First-principles data

DFT-LDA gives SnCN2H5IBr2 in Pm a volume of 17.7 Å³/atom.
r2SCAN+rVV10 predicts that Pb_In in InS in Pnnm (doped with 12.5% lead) has a calculated gap between filled and empty levels of 0.000 eV.
In the lab, bulk CdS (sphalerite, F-43m) shows a band gap of 2.42 eV (298 K). HSE06@PBE gives zinc-blende CdS(110) in F-43m (thickness t = 12.6 Å) a calculated smallest direct gap of 2.293 eV.
DFT (PBE) gives Ge3SSeTe(010) in Cm (thickness t = 8.0 Å) a surface energy of 0.17 J/m2.
DFT (PBEsol) gives the (010) surface of YTaSi2 in Pmc21 (10.6 Å film) a mean distance to the nearest neighbour of 2.566 Å, a distance between the film's outermost nuclei of 9.466 Å and a shortest distance between two atoms of 2.387 Å.
PBE+D4 predicts that D0a Cu3Al(100) (thickness t = 8.5 Å) has a work function of 4.76 eV.
PBEsol+D3(BJ) predicts that V_Si× (site 3 of 5) in Si5C3 in Pm (32-atom supercell, Si-rich conditions) (remark: doubtful: it includes the strain energy of another functional's geometry) has a formation energy of 0.15 eV.
In the lab, bulk MgAl2S4 (Pnma) shows a band gap of 4.14 eV (single crystal, 300 K, optical energy gap). PBE+D3(BJ) gives an atomically thin sheet of MgAl2S4 in R-3m (number of layers: 2) a calculated smallest direct gap of 2.252 eV.
WC gives Au5Ag in C2/m a density of states within about 0.2 eV of the Fermi level of 0.270 states/eV per atom.
In the lab, NbC (Fm-3m) shows a mean surface energy of 2.35 J/m². DFT (r2SCAN) gives the (11-20) surface of NbC in P63/mmc (4.7 Å film) (remark: doubtful: it includes the strain energy of another functional's geometry) a surface energy of 3.22 J/m2.
DFT (PBE) predicts that ordered Hf0.5Ti0.5N(110) in P4/mmm (thickness t = 6.6 Å) (remark: doubtful: it includes the strain energy of another functional's geometry) has a surface energy of 1.36 J/m2.
hybrid DFT (HSE06) predicts that I_Se (site 1 of 3) in ordered WSe1.5Te0.5 in P-3m1 (1/18 substitution) (remark: doubtful) has a net spin moment of the cell of 0.499 μB and a largest spin moment on one atom of 0.092 μB.